First-principles data

1. CeS2 (space group Fm-3m): DFT-PBEsol incompressibility 85 GPa
2. Sc6In2O (space group Fm-3m): DFT-PBEsol incompressibility 83 GPa
3. ordered Ta0.75Nb0.25Au2 (space group Immm): DFT-r2SCAN incompressibility 205 GPa
4. Mg2Zn4SSe5 (space group P3m1): DFT-PBEsol incompressibility 59 GPa
5. Sc4AsP2Se (space group P4/mmm): DFT-PBEsol incompressibility 100 GPa
6. YScAl2O6 (space group Pmn21): DFT-r2SCAN incompressibility 219 GPa
7. Hf8C3As2N3 (space group P-3m1): PET-MAD-S 1.6 (machine-learned potential) incompressibility 197 GPa
8. CaO2 (space group Immm): DFT-r2SCAN incompressibility 102 GPa
9. Al3GaSbAs3 (space group R3m): DFT-r2SCAN incompressibility 69 GPa
10. BaCuTeO6 (space group P312): DFT-PBEsol incompressibility 91 GPa
11. WIrRh (space group P21/m): MACE-MPA-0 (machine-learned potential) incompressibility 368 GPa
12. γ′-GaSe (space group R-3m): HSE06+D3(BJ) incompressibility 37 GPa; vs expt.: GaSe (P-6m2): bulk modulus = 35.5 GPa (synchrotron X-ray diffraction in a diamond anvil cell)
13. Rb2Be8AsP5 (space group P2/m): PET-MAD-S 1.6 (machine-learned potential) incompressibility 66 GPa
14. TaMnCoAl (space group F-43m): DFT-PBEsol incompressibility 228 GPa
15. Zr4PtCu (space group P4/mmm): DFT-PBEsol incompressibility 132 GPa
16. V2RhC (space group P63/mmc): PET-OMat-S (machine-learned potential) incompressibility 229 GPa
17. RhPoAt (space group C2/m): rVV10 incompressibility 37 GPa
18. TiNb2Mo4Al (space group R-3m): PET-OMat-S (machine-learned potential) incompressibility 182 GPa
19. Co5Cu2Al7 (space group P4/mmm): HSEsol incompressibility 183 GPa
20. ZnS (space group C222): r2SCAN+D3(BJ) incompressibility 90 GPa; vs expt.: ZnS (4-coordinated): bulk modulus = 75 GPa
21. Fe11Co (space group P-6m2): DFT-PBEsol incompressibility 322 GPa
22. TiSbSe4 (space group C2/m): rVV10 incompressibility 38 GPa
23. Zr4Cu2Au2AlGa3 (space group Cmm2): MACE-MPA-0 (machine-learned potential) incompressibility 101 GPa
24. AgGaS2 (space group P3m1): PET-OMAD-S (machine-learned potential) incompressibility 81 GPa; vs expt.: AgGaS2 (chalcopyrite, I-42d): bulk modulus = 67 GPa